Compound	Symmetry	Case	Theory	Mean atomic volume [Å³ per atom]	measured
As2OTe2	P4/nmm	under 6 GPa	PBE+D3(BJ)	20.2	-
Ge3C	Cm	-	GGA-PBEsol	17.0	-
YLaGeI2	R3m	-	PBE+D3(BJ)	34.0	-
GaB3N2P2	R3m	-	GFN1-xTB (tight binding)	10.7	-
NiPt2Fe	P4/mmm	-	PET-OMat-S (machine-learned potential)	13.7	-
CuNiV	Imm2	-	GGA-PBEsol	11.4	-
Sn4Cu3Au	P2/m	-	GGA-PBEsol	19.4	-
PdCo2Fe	P4/mmm	-	EAM (force field)	12.4	-
body-centered cubic Na	-	-	EAM (force field)	39.5	volume 37.71 Å³/atom (5 K, diffraction)
Mo2WNb2	C2/m	+2.4% axial strain in the [010] direction	GGA-PBEsol	16.3	-
NiRu2Si6	Immm	-	GGA-PBE	14.4	-
Ge5Si	P3m1	under 1.5 GPa	GGA-PBEsol	22.0	-
In3Al3N5P	P3m1	+0.75% biaxial strain in the (0001) plane	PET-MAD-S 1.6 (machine-learned potential)	14.5	-
zinc-blende GaN	-	-	AM05	11.3	GaN (P63mc): volume 11.52 Å³/atom (diffraction)
CuBr2	C2/m	under 3 GPa	rVV10	22.8	CuBr2 (C2/m) at ambient pressure: volume 25.58 Å³/atom (293 K, diffraction)
Pb2SeTe	R-3m	-	PET-OMAD-S (machine-learned potential)	30.9	-
Hf2LaNaSe6	Amm2	-	GGA-PBE	28.7	-
CoMnSb2As2	Pm	under 12 GPa	PET-OMat-S (machine-learned potential)	16.6	-
NaH	Fm-3m	-	PET-OMAD-S (machine-learned potential)	13.8	volume 14.53 Å³/atom (diffraction)
CuPt-ordered GaInAs2	-	(0001) in-plane biaxial strain of -1.2%	GGA-PBEsol	25.0	-
In4P2AsSb	P-4m2	(001) in-plane biaxial strain of -0.75%	PW91	29.1	-
SrSbO3	Pm-3m	-	GGA-PBEsol	14.5	-
Ga3AlO6	Cm	at 4 GPa	GGA-PBE	10.5	-
Ba2Sb	Pnma	-	PET-OMAD-S (machine-learned potential)	40.2	-